Relaxed structures from a DFT study of Ge on Sb's site in Sb2S3 (Pnma)

They can include metastable forms and reference structures, such as a clean host or a free molecule. Learned potentials proposed many of the starting structures, and made any amorphous part.

A periodic cell (GeS36Sb23, charge -1), relaxed in r2SCAN+rVV10:
60
Lattice="0 0 -11.2231 0 -11.4668 0 -11.522 0 0" pbc="T T T"
Sb -9.627 -6.945 -10.515
Sb -1.891 -6.936 -10.506
Sb -5.757 -6.894 -10.44
S -5.785 -1.451 -10.168
S -9.608 -1.439 -10.166
S -1.96 -1.433 -10.166
S -9.604 -9.162 -9.463
S -1.918 -9.164 -9.474
S -5.763 -9.148 -9.456
Sb -7.7 -2.556 -8.912
Sb -3.857 -2.553 -8.915
Sb -0.018 -2.519 -8.914
S -7.679 -6.205 -8.734
S -3.836 -6.211 -8.727
S -0.002 -6.235 -8.742
S -7.686 -0.541 -7.383
S -3.855 -0.54 -7.383
S -0.01 -0.517 -7.378
Sb -11.504 -8.235 -7.214
Sb -7.674 -8.225 -7.238
Sb -3.822 -8.232 -7.226
S -9.604 -3.44 -6.609
S -5.76 -3.443 -6.595
S -1.917 -3.44 -6.609
S -5.742 -7.162 -5.923
S -1.897 -7.155 -5.934
S -9.593 -7.15 -5.938
Sb -9.609 -1.166 -5.627
Sb -5.771 -1.165 -5.618
Sb -1.93 -1.167 -5.628
Sb -11.514 -4.573 -4.852
Sb -7.671 -4.571 -4.863
Sb -3.833 -4.572 -4.863
S -0.022 -10.053 -4.551
S -7.705 -10.037 -4.581
S -3.86 -10.04 -4.576
S -7.688 -2.295 -3.88
S -3.84 -2.295 -3.878
S -0.003 -2.292 -3.88
Sb -9.624 -8.989 -3.252
Sb -5.78 -8.977 -3.311
Sb -1.935 -8.981 -3.257
S -9.594 -5.197 -3.098
S -5.753 -5.196 -3.103
S -1.912 -5.196 -3.097
S -5.769 -10.966 -1.759
S -9.635 -10.967 -1.73
S -1.9 -10.956 -1.729
Sb -9.586 -3.175 -1.582
Sb -5.745 -3.172 -1.588
Sb -1.906 -3.171 -1.584
S -0.001 -8.055 -0.993
S -7.69 -8.041 -1.016
S -3.839 -8.038 -1.019
S -11.502 -4.263 -0.316
S -7.659 -4.278 -0.328
S -3.822 -4.276 -0.328
Sb -7.741 -10.307 -0.03
Sb -3.792 -10.296 -0.023
Ge -0.011 -10.251 -0.028

A periodic cell (GeS36Sb23, atomic moments summing to 0.7 μB), relaxed in r2SCAN+rVV10 with forces of up to 0.15 eV/Å left:
60
Lattice="0 0 -11.2231 0 -11.4668 0 -11.522 0 0" pbc="T T T"
Sb -7.742 -10.301 -11.217
Sb -3.774 -10.294 -11.213
Sb -9.604 -6.879 -10.494
Sb -5.752 -6.925 -10.467
Sb -1.904 -6.877 -10.495
S -5.793 -1.453 -10.175
S -9.615 -1.427 -10.171
S -1.968 -1.439 -10.168
S -9.694 -9.186 -9.568
S -1.816 -9.185 -9.579
S -5.76 -9.191 -9.472
Sb -3.861 -2.552 -8.914
Sb -7.71 -2.546 -8.923
Sb -0.021 -2.514 -8.915
S -7.682 -6.273 -8.715
S -3.828 -6.287 -8.708
S -11.518 -6.236 -8.717
S -7.693 -0.543 -7.375
S -3.86 -0.545 -7.376
S -0.014 -0.518 -7.369
Sb -11.505 -8.262 -7.197
Sb -7.679 -8.295 -7.221
Sb -3.816 -8.305 -7.203
S -9.611 -3.451 -6.602
S -5.767 -3.457 -6.591
S -1.921 -3.451 -6.607
S -5.74 -7.256 -5.942
S -9.575 -7.187 -5.926
S -1.908 -7.19 -5.923
Sb -9.615 -1.18 -5.627
Sb -5.777 -1.186 -5.62
Sb -1.937 -1.181 -5.628
Sb -11.516 -4.565 -4.85
Sb -7.678 -4.574 -4.855
Sb -3.83 -4.574 -4.85
S -0.016 -10.012 -4.579
S -7.719 -10.081 -4.519
S -3.827 -10.086 -4.516
S -7.687 -2.309 -3.868
S -3.85 -2.308 -3.867
S -0.009 -2.3 -3.864
Sb -9.619 -8.918 -3.313
Sb -1.925 -8.915 -3.318
Sb -5.771 -9.003 -3.248
S -9.602 -5.21 -3.094
S -5.758 -5.229 -3.102
S -1.915 -5.207 -3.091
S -5.761 -10.987 -1.729
S -9.745 -10.875 -1.689
S -1.775 -10.872 -1.68
Sb -9.59 -3.193 -1.578
Sb -5.752 -3.213 -1.58
Sb -1.913 -3.189 -1.575
S -11.517 -7.829 -1.112
S -7.68 -8.039 -1.005
S -3.839 -8.036 -1.005
S -11.507 -4.263 -0.297
S -7.671 -4.303 -0.309
S -3.823 -4.301 -0.308
Ge 0.001 -9.94 -0.223

A periodic cell (GeS36Sb23, charge -1), relaxed in r2SCAN+rVV10:
60
Lattice="0 0 -11.2231 0 -11.4668 0 -11.522 0 0" pbc="T T T"
Sb -5.756 -6.921 -10.487
Sb -9.631 -6.894 -10.418
Sb -1.889 -6.888 -10.418
S -9.626 -1.455 -10.168
S -1.942 -1.451 -10.167
S -5.785 -1.447 -10.17
S -9.604 -9.176 -9.482
S -5.766 -9.17 -9.492
S -1.93 -9.176 -9.496
Sb -7.697 -2.554 -8.913
Sb -3.862 -2.551 -8.913
Sb -0.017 -2.564 -8.907
S -7.685 -6.231 -8.712
S -3.836 -6.233 -8.712
S -0.004 -6.249 -8.694
S -7.691 -0.542 -7.385
S -3.851 -0.541 -7.385
S -0.011 -0.545 -7.388
Ge -11.509 -8.192 -7.18
Sb -7.717 -8.226 -7.15
Sb -3.792 -8.224 -7.14
S -9.603 -3.455 -6.615
S -5.761 -3.452 -6.617
S -1.921 -3.454 -6.613
S -9.609 -7.162 -5.917
S -5.747 -7.154 -5.906
S -1.887 -7.165 -5.912
Sb -9.614 -1.178 -5.635
Sb -5.77 -1.187 -5.626
Sb -1.924 -1.175 -5.636
Sb -11.519 -4.589 -4.87
Sb -7.688 -4.593 -4.868
Sb -3.829 -4.596 -4.868
S -0.023 -10.06 -4.572
S -7.708 -10.03 -4.581
S -3.857 -10.029 -4.58
S -7.685 -2.309 -3.886
S -3.844 -2.31 -3.885
S -0.005 -2.308 -3.89
Sb -5.782 -8.958 -3.263
Sb -9.635 -8.944 -3.337
Sb -1.923 -8.939 -3.342
S -9.598 -5.207 -3.106
S -5.756 -5.213 -3.103
S -1.914 -5.204 -3.107
S -5.772 -10.971 -1.771
S -9.609 -10.942 -1.777
S -1.927 -10.939 -1.773
Sb -9.584 -3.183 -1.595
Sb -5.745 -3.187 -1.599
Sb -1.907 -3.179 -1.596
S -7.68 -8.025 -1.025
S -3.854 -8.023 -1.032
S -0.004 -8.014 -1.009
S -11.503 -4.279 -0.337
S -7.661 -4.281 -0.33
S -3.82 -4.28 -0.329
Sb -7.704 -10.275 -0.012
Sb -3.832 -10.268 -0.007
Sb -0.013 -10.272 -0.019

A periodic cell (GeS36Sb23, charge +1), relaxed in r2SCAN+rVV10:
60
Lattice="0 0 -11.2231 0 -11.4668 0 -11.522 0 0" pbc="T T T"
Sb -11.519 -10.306 -11.099
Sb -9.498 -6.974 -10.606
Sb -1.996 -6.981 -10.607
Sb -5.748 -6.872 -10.421
S -9.602 -1.459 -10.182
S -5.785 -1.482 -10.193
S -1.966 -1.462 -10.177
S -9.643 -9.171 -9.482
S -1.863 -9.174 -9.469
S -5.746 -9.119 -9.323
Sb -7.699 -2.562 -8.913
Sb -3.865 -2.567 -8.912
Sb -0.021 -2.518 -8.871
S -11.505 -5.976 -8.805
S -7.73 -6.265 -8.726
S -3.775 -6.264 -8.731
Sb -7.634 -8.377 -7.373
Sb -3.837 -8.376 -7.372
S -7.682 -0.546 -7.391
S -3.871 -0.548 -7.395
S -0.012 -0.484 -7.394
Ge -11.503 -7.009 -6.931
S -5.766 -3.472 -6.623
S -9.621 -3.44 -6.634
S -1.909 -3.443 -6.642
S -5.741 -7.319 -6.027
S -9.656 -7.376 -5.876
S -1.835 -7.339 -5.877
Sb -9.61 -1.172 -5.657
Sb -1.945 -1.171 -5.672
Sb -5.779 -1.209 -5.615
Sb -7.678 -4.584 -4.898
Sb -3.848 -4.579 -4.892
Sb 0.001 -4.514 -4.8
S -7.714 -10.072 -4.585
S -3.842 -10.081 -4.595
S -0.005 -10.183 -4.439
S -7.693 -2.328 -3.896
S -3.845 -2.324 -3.896
S -0.008 -2.264 -3.846
Sb -5.777 -8.986 -3.396
Sb -1.908 -9.062 -3.251
Sb -9.645 -9.049 -3.234
S -5.76 -5.247 -3.15
S -9.611 -5.231 -3.128
S -1.904 -5.23 -3.125
S -5.756 -10.943 -1.754
S -9.542 -11.03 -1.689
S -1.974 -11.028 -1.688
Sb -9.589 -3.215 -1.582
Sb -5.747 -3.248 -1.598
Sb -1.906 -3.215 -1.581
S -11.519 -8.117 -1.039
S -7.645 -8.051 -0.939
S -3.864 -8.048 -0.929
S -3.822 -4.35 -0.328
S -11.505 -4.299 -0.328
S -7.666 -4.349 -0.33
Sb -7.713 -10.371 -0.005
Sb -3.805 -10.373 0.001

A periodic cell (GeS36Sb23, atomic moments summing to 0.7 μB), relaxed in r2SCAN+rVV10:
60
Lattice="0 0 -11.2231 0 -11.4668 0 -11.522 0 0" pbc="T T T"
Sb -7.697 -10.287 -11.2
Sb -3.833 -10.285 -11.201
Sb -0.002 -10.265 -11.158
Sb -9.575 -6.89 -10.501
Sb -1.925 -6.89 -10.497
Sb -5.755 -6.898 -10.445
S -5.79 -1.45 -10.185
S -9.622 -1.446 -10.179
S -1.953 -1.446 -10.177
S -9.651 -9.124 -9.432
S -5.755 -9.142 -9.415
S -1.865 -9.124 -9.422
Sb -7.704 -2.55 -8.918
Sb -3.864 -2.547 -8.916
Sb -0.023 -2.536 -8.904
S -11.515 -6.123 -8.771
S -7.698 -6.234 -8.704
S -3.816 -6.228 -8.704
S -7.692 -0.539 -7.39
S -3.862 -0.534 -7.392
S -0.015 -0.513 -7.395
Ge -11.513 -7.867 -7.282
Sb -7.697 -8.278 -7.218
Sb -3.795 -8.274 -7.227
S -5.768 -3.462 -6.624
S -9.61 -3.447 -6.634
S -1.922 -3.448 -6.639
S -9.681 -7.253 -5.954
S -1.807 -7.251 -5.954
S -5.747 -7.207 -5.938
Sb -1.933 -1.182 -5.652
Sb -9.628 -1.18 -5.648
Sb -5.78 -1.193 -5.64
Sb -7.687 -4.579 -4.882
Sb -3.846 -4.577 -4.878
Sb -0.001 -4.568 -4.865
S -7.697 -10.057 -4.559
S -3.858 -10.051 -4.558
S -0.009 -10.115 -4.515
S -7.696 -2.314 -3.895
S -3.848 -2.313 -3.894
S -0.011 -2.298 -3.889
Sb -9.638 -8.993 -3.289
Sb -5.777 -8.956 -3.303
Sb -1.912 -8.997 -3.287
S -9.601 -5.222 -3.121
S -5.761 -5.215 -3.129
S -1.918 -5.221 -3.121
S -9.581 -10.962 -1.709
S -1.944 -10.964 -1.708
S -5.763 -10.946 -1.724
Sb -9.591 -3.199 -1.604
Sb -5.75 -3.2 -1.596
Sb -1.914 -3.199 -1.604
S -7.671 -8.024 -0.969
S -3.846 -8.023 -0.97
S -0.001 -8.036 -1.003
S -11.511 -4.29 -0.338
S -7.668 -4.304 -0.335
S -3.827 -4.302 -0.332

A periodic cell (GeS36Sb23, charge +1), relaxed in r2SCAN+rVV10 with forces of up to 0.16 eV/Å left:
60
Lattice="0 0 -11.2231 0 -11.4668 0 -11.522 0 0" pbc="T T T"
Sb -7.817 -10.186 -11.025
Sb -5.615 -6.941 -10.54
Sb -1.787 -6.92 -10.539
Sb -9.473 -6.794 -10.364
S -5.788 -1.453 -10.182
S -1.962 -1.451 -10.194
S -9.637 -1.428 -10.164
S -1.428 -9.401 -9.945
S -5.812 -9.207 -9.491
S -9.561 -9.092 -9.403
Sb -3.861 -2.579 -8.944
Sb -7.721 -2.544 -8.93
Sb -0.027 -2.543 -8.925
S -3.691 -6.463 -8.784
S -0.01 -6.259 -8.683
S -7.657 -6.213 -8.66
S -3.859 -0.592 -7.378
S -7.703 -0.546 -7.37
S -0.025 -0.544 -7.367
Sb -7.698 -8.33 -7.326
Sb -11.495 -8.323 -7.189
Sb -3.858 -8.437 -7.127
S -9.61 -3.479 -6.613
S -5.78 -3.489 -6.597
S -1.93 -3.482 -6.603
S -5.698 -7.242 -6.003
S -9.613 -7.272 -5.92
S -1.946 -7.208 -5.924
Sb -9.615 -1.216 -5.64
Sb -5.772 -1.223 -5.627
Sb -1.931 -1.216 -5.637
Sb -7.677 -4.592 -4.862
Sb -3.847 -4.566 -4.856
Sb -11.52 -4.561 -4.849
S -3.938 -10.05 -4.639
S -0.093 -9.949 -4.597
S -7.812 -10.185 -4.388
S -7.692 -2.336 -3.87
S -0.014 -2.311 -3.853
S -3.874 -2.311 -3.85
Sb -2.05 -8.719 -3.586
Sb -5.874 -9.008 -3.264
Sb -9.681 -8.862 -3.304
S -5.771 -5.262 -3.104
S -9.604 -5.22 -3.099
S -1.931 -5.201 -3.106
S -1.972 -10.857 -1.885
S -5.759 -10.995 -1.746
Sb -9.594 -3.208 -1.573
Sb -5.759 -3.25 -1.592
Sb -1.921 -3.194 -1.567
S -10.043 -10.795 -1.49
S -0.072 -7.677 -1.395
S -7.709 -8.017 -0.975
S -3.875 -8.031 -0.982
Ge -0.377 -9.752 -0.724
S -7.691 -4.327 -0.292
S -3.827 -4.341 -0.309
S 0 -4.284 -0.292
Sb -3.891 -10.374 -0.12

A periodic cell (GeS36Sb23, charge +1), relaxed in r2SCAN+rVV10 with forces of up to 0.12 eV/Å left:
60
Lattice="0 0 -11.2231 0 -11.4668 0 -11.522 0 0" pbc="T T T"
Sb -7.772 -10.221 -11.101
Sb -5.641 -6.94 -10.502
Sb -1.794 -6.82 -10.466
Sb -9.491 -6.797 -10.446
S -5.812 -1.438 -10.154
S -9.649 -1.388 -10.142
S -1.984 -1.416 -10.149
S -1.531 -9.279 -9.8
S -9.724 -9.164 -9.653
S -5.769 -9.186 -9.441
Sb -3.881 -2.554 -8.916
Sb -7.743 -2.531 -8.91
Sb -0.039 -2.506 -8.895
S -3.709 -6.401 -8.702
S -7.679 -6.267 -8.676
S -11.47 -6.227 -8.676
S -3.885 -0.558 -7.348
S -7.719 -0.533 -7.346
S -0.045 -0.509 -7.34
Sb -7.657 -8.315 -7.249
Sb -3.795 -8.389 -7.121
Sb -11.462 -8.275 -7.136
S -9.633 -3.451 -6.578
S -5.798 -3.457 -6.573
S -1.944 -3.456 -6.576
S -5.717 -7.287 -5.973
S -9.552 -7.204 -5.87
S -1.887 -7.186 -5.886
Sb -9.651 -1.184 -5.611
Sb -5.811 -1.189 -5.607
Sb -1.976 -1.185 -5.61
Sb -7.709 -4.553 -4.829
Sb -3.87 -4.552 -4.828
Sb -0.03 -4.532 -4.825
S -0.007 -9.95 -4.571
S -3.808 -10.051 -4.517
S -7.742 -10.124 -4.386
S -7.71 -2.299 -3.834
S -3.886 -2.296 -3.837
S -0.031 -2.282 -3.824
Sb -1.935 -8.787 -3.416
Sb -9.611 -8.826 -3.33
Sb -5.778 -8.991 -3.185
S -9.62 -5.183 -3.067
S -5.782 -5.24 -3.077
S -1.945 -5.173 -3.07
S -5.698 -10.984 -1.707
S -1.732 -10.779 -1.667
Sb -9.606 -3.166 -1.558
Sb -5.772 -3.224 -1.563
S -9.907 -10.77 -1.535
Sb -1.942 -3.155 -1.549
S -11.492 -7.608 -1.237
S -7.628 -8 -0.977
S -3.835 -8.004 -0.965
Ge -0.085 -9.652 -0.417
S -7.7 -4.296 -0.273
S -3.836 -4.304 -0.275
S -0.017 -4.23 -0.266
Sb -3.784 -10.313 -0.036

A periodic cell (GeS36Sb23, charge +1), relaxed in r2SCAN+rVV10:
60
Lattice="0 0 -11.2231 0 -11.4668 0 -11.522 0 0" pbc="T T T"
Sb -7.738 -10.304 -11.207
Sb -3.761 -10.305 -11.207
Sb -5.745 -6.978 -10.51
Sb -9.59 -6.828 -10.491
Sb -1.898 -6.829 -10.489
S -5.8 -1.463 -10.171
S -9.633 -1.411 -10.161
S -1.965 -1.429 -10.157
S -9.854 -9.249 -9.761
S -1.639 -9.246 -9.762
S -5.762 -9.228 -9.466
Sb -7.728 -2.555 -8.926
Sb -3.862 -2.563 -8.918
Sb -0.025 -2.525 -8.906
S -7.73 -6.361 -8.711
S -3.771 -6.379 -8.707
S -11.512 -6.24 -8.707
S -7.699 -0.561 -7.363
S -3.868 -0.565 -7.363
S -0.02 -0.526 -7.356
Sb -7.683 -8.365 -7.189
Sb -3.8 -8.377 -7.172
Sb -11.5 -8.279 -7.166
S -9.614 -3.472 -6.593
S -5.775 -3.477 -6.591
S -1.929 -3.474 -6.597
S -5.737 -7.307 -5.982
S -9.568 -7.203 -5.9
S -1.905 -7.204 -5.9
Sb -9.621 -1.204 -5.627
Sb -5.786 -1.213 -5.62
Sb -1.945 -1.206 -5.628
Sb -7.683 -4.569 -4.844
Sb -3.84 -4.569 -4.84
Sb -0.001 -4.552 -4.836
S -0.009 -9.981 -4.593
S -7.732 -10.103 -4.467
S -3.798 -10.11 -4.471
S -3.863 -2.313 -3.851
S -7.687 -2.314 -3.85
S -0.014 -2.299 -3.843
Sb -1.921 -8.85 -3.372
Sb -9.616 -8.849 -3.366
Sb -5.767 -9.004 -3.205
S -5.763 -5.26 -3.093
S -9.603 -5.194 -3.082
S -1.925 -5.19 -3.082
S -5.75 -10.999 -1.719
S -9.857 -10.79 -1.615
S -1.652 -10.794 -1.596
Sb -9.587 -3.176 -1.564
Sb -5.759 -3.249 -1.573
Sb -1.925 -3.173 -1.559
S -11.511 -7.629 -1.234
S -7.652 -8.031 -0.991
S -3.853 -8.033 -0.991
Ge -11.51 -9.655 -0.343
S -7.688 -4.326 -0.29
S -3.817 -4.321 -0.288
S -11.513 -4.243 -0.281

A periodic cell (GeS72Sb47, charge -1), relaxed in r2SCAN+rVV10 with forces of up to 0.10 eV/Å left:
120
Lattice="0 11.4668 -11.2231 0 -11.4668 -11.2231 -11.522 0 -11.2231" pbc="T T T"
Sb -11.519 3.183 -29.67
Sb -9.603 -1.184 -28.074
S -7.685 1.423 -27.004
S -7.683 -2.307 -26.311
Sb -9.599 2.517 -25.736
S -9.603 -5.221 -25.545
S -9.603 6.248 -25.54
S -9.599 0.503 -24.21
S -5.746 0.501 -24.206
Sb -9.602 -3.199 -24.026
Sb -5.763 -3.198 -24.022
S -11.521 3.424 -23.45
S -11.52 -8.068 -23.413
S -7.678 3.425 -23.447
S -7.681 -4.297 -22.761
S -7.681 7.172 -22.758
Sb -3.756 1.148 -22.453
Sb -7.651 1.162 -22.464
Sb -9.634 -6.959 -21.72
Sb -9.596 4.544 -21.678
Sb -5.743 4.55 -21.663
S -9.603 -1.455 -21.383
S -5.763 -1.458 -21.383
S -1.929 -1.445 -21.385
S -9.593 10.021 -21.385
S -9.6 -9.184 -20.681
S -9.601 2.282 -20.7
S -5.764 2.289 -20.687
S -1.922 2.284 -20.685
Sb -7.682 -2.554 -20.121
Sb -3.835 -2.554 -20.127
Sb -7.688 8.912 -20.125
S -3.834 -6.253 -19.933
S -7.672 -6.237 -19.938
S -7.686 5.215 -19.931
S -3.846 5.228 -19.938
S -7.681 -0.534 -18.598
S -3.842 -0.535 -18.599
S 0 -0.519 -18.597
S -7.679 10.932 -18.599
Sb -7.691 -8.272 -18.461
Sb -3.828 3.196 -18.457
Sb -11.52 3.196 -18.406
Sb -7.677 3.192 -18.404
S -9.603 -3.454 -17.833
S -5.766 -3.452 -17.831
S -1.921 -3.45 -17.836
S -9.603 8.016 -17.836
S -5.757 8.014 -17.83
S -9.605 -7.189 -17.161
S -1.915 4.278 -17.16
S -5.759 -7.189 -17.144
S -1.914 -7.177 -17.143
S -9.607 4.289 -17.142
S -5.763 4.279 -17.144
Sb -1.92 -1.184 -16.851
Sb -9.602 -1.189 -16.844
Sb -5.763 -1.185 -16.844
Sb -5.761 10.282 -16.844
Sb -7.683 -4.573 -16.078
Sb -3.843 -4.575 -16.079
Sb -0.001 -4.573 -16.078
Sb -7.682 6.892 -16.079
Sb -3.84 6.893 -16.078
S -3.841 -10.039 -15.779
S -7.682 1.429 -15.781
S -3.837 1.422 -15.78
S 0.001 1.427 -15.779
S -7.683 -2.307 -15.086
S -3.84 -2.307 -15.088
S 0 -2.306 -15.087
S -3.839 9.159 -15.086
Sb -5.761 -8.958 -14.515
Sb -1.914 -8.978 -14.468
Sb -9.613 2.488 -14.467
Sb -5.764 2.509 -14.516
Sb -1.925 2.517 -14.512
S -5.763 -5.22 -14.322
S -1.921 -5.22 -14.322
S -5.762 6.247 -14.322
S -1.919 6.248 -14.318
S -1.89 -10.961 -12.952
S -9.633 0.503 -12.954
S -5.779 0.501 -12.983
S -1.924 0.502 -12.986
Sb -9.601 -3.193 -12.796
Sb -5.759 -3.198 -12.799
Sb -1.92 -3.199 -12.802
Sb -1.921 8.273 -12.796
S -3.83 -8.05 -12.22
S -7.693 3.414 -12.222
S -3.844 3.425 -12.225
S -3.841 -4.297 -11.538
S 0.001 -4.292 -11.534
S -3.841 7.171 -11.535
S 0 7.18 -11.53
Ge -0.006 -10.271 -11.249
Sb -7.771 1.145 -11.232
Sb -3.875 1.163 -11.24
Sb -0.002 1.162 -11.24
Sb -1.885 -6.954 -10.495
Sb -1.922 4.543 -10.457
Sb -5.777 4.549 -10.439
S -5.76 -1.459 -10.16
S -1.92 -1.454 -10.16
S -5.758 2.288 -9.465
S -1.922 2.281 -9.478
Sb -3.84 -2.553 -8.898
Sb 0 -2.553 -8.9
Sb 0.001 8.937 -8.905
S 0.001 -6.256 -8.723
S 0 5.212 -8.713
S -3.841 -0.534 -7.374
S 0.001 -0.535 -7.374
Sb -3.841 3.193 -7.181
S -1.919 -3.454 -6.61
Sb -1.92 -1.189 -5.621
Sb 0 -4.575 -4.849
S -0.002 1.415 -4.544
S 0 -2.306 -3.863

A periodic cell (GeS72Sb47, charge +1), relaxed in r2SCAN+rVV10:
120
Lattice="0 11.4668 -11.2231 0 -11.4668 -11.2231 -11.522 0 -11.2231" pbc="T T T"
Sb -9.614 -1.194 -28.056
S -7.704 1.435 -26.988
S -7.681 -2.326 -26.294
Sb -9.603 2.53 -25.671
S -9.604 -5.229 -25.547
S -9.605 6.266 -25.517
S -9.607 0.502 -24.187
S -5.752 0.528 -24.243
Sb -9.605 -3.201 -24.038
Sb -5.763 -3.219 -24.033
S -11.506 3.423 -23.408
S -7.659 3.43 -23.418
S -7.693 -4.29 -22.746
S -11.516 7.184 -22.726
S -7.698 7.153 -22.725
Sb -3.851 1.142 -22.538
Sb -7.656 1.157 -22.448
Sb -5.633 4.505 -21.69
Sb -9.519 -6.791 -21.591
Sb -9.51 4.563 -21.646
S -9.613 -1.452 -21.391
S -5.752 -1.431 -21.394
S -1.913 -1.425 -21.403
S -9.585 10.028 -21.363
S -1.448 2.081 -21.17
S -9.609 -9.084 -20.657
S -5.721 2.24 -20.696
S -9.569 2.291 -20.647
Sb -3.826 -2.534 -20.153
Sb -7.681 -2.525 -20.123
Sb -7.689 8.903 -20.116
S -3.673 5.008 -19.961
S -3.847 -6.264 -19.946
S -7.674 -6.197 -19.899
S -11.483 5.221 -19.89
S -7.648 5.181 -19.881
S -7.687 -0.507 -18.601
S -3.832 -0.531 -18.595
S 0 -0.522 -18.573
S -7.687 10.93 -18.589
Sb -11.488 3.126 -18.5
Sb -7.637 3.139 -18.462
Sb -7.722 -8.274 -18.445
Sb -3.782 3.074 -18.255
Sb -0.015 3.207 -18.3
S -1.927 -3.455 -17.824
S -9.612 -3.442 -17.845
S -5.78 -3.44 -17.834
S -9.603 8.005 -17.814
S -5.758 7.998 -17.817
S -5.784 -7.181 -17.166
S -1.947 -7.225 -17.2
S -5.684 4.212 -17.157
S -9.644 -7.176 -17.121
S -9.552 4.184 -17.109
S -1.924 4.315 -17.055
Sb -9.593 -1.179 -16.872
Sb -5.765 10.267 -16.853
Sb -5.763 -1.186 -16.829
Sb -1.936 -1.181 -16.85
Sb -7.69 -4.559 -16.069
Sb -3.864 -4.559 -16.086
Sb -0.019 -4.567 -16.08
Sb -7.699 6.885 -16.07
Sb -3.843 6.902 -16.035
S -3.91 -10.043 -15.869
S -3.826 1.449 -15.756
S -0.006 1.449 -15.743
S -7.75 1.294 -15.591
S -7.685 -2.29 -15.1
S -3.873 -2.3 -15.086
S -0.007 -2.317 -15.071
S -3.845 9.17 -15.058
Sb -2.008 -8.73 -14.856
Sb -5.796 -8.904 -14.58
Sb -9.649 2.621 -14.586
Sb -1.915 2.55 -14.483
Sb -5.804 2.448 -14.397
S -5.785 -5.232 -14.323
S -1.954 -5.2 -14.336
S -5.761 6.216 -14.303
S -1.913 6.254 -14.285
S -1.955 -10.826 -13.123
S -1.935 0.513 -12.959
S -5.743 0.451 -12.93
Sb -9.602 -3.188 -12.754
Sb -5.777 -3.227 -12.78
Sb -1.95 -3.19 -12.784
Sb -1.914 8.283 -12.777
S -10.032 0.681 -12.679
S -0.053 -7.657 -12.593
S -3.849 -8.005 -12.2
S -7.709 3.438 -12.197
S -3.856 3.412 -12.174
Ge -0.367 -9.735 -11.943
S -3.852 -4.33 -11.523
S -0.025 -4.268 -11.53
S -3.837 7.178 -11.517
Sb -3.907 1.091 -11.274
Sb -0.023 1.158 -11.203
Sb -7.887 1.289 -10.992
Sb -1.819 -6.895 -10.557
Sb -5.703 4.553 -10.518
Sb -1.857 4.55 -10.43
S -5.768 -1.471 -10.155
S -1.945 -1.465 -10.164
S -5.836 2.305 -9.453
S -1.884 2.3 -9.419
Sb -3.855 -2.57 -8.888
Sb -0.009 -2.547 -8.898
Sb -0.001 8.948 -8.911
S -0.012 -6.277 -8.693
S -3.855 -0.545 -7.381
S -0.017 -0.52 -7.385
Sb -3.91 3.163 -7.249
S -1.925 -3.455 -6.601
Sb -1.922 -1.194 -5.632
Sb 0 -4.546 -4.805
S -0.045 1.481 -4.598
S -0.003 -2.276 -3.847
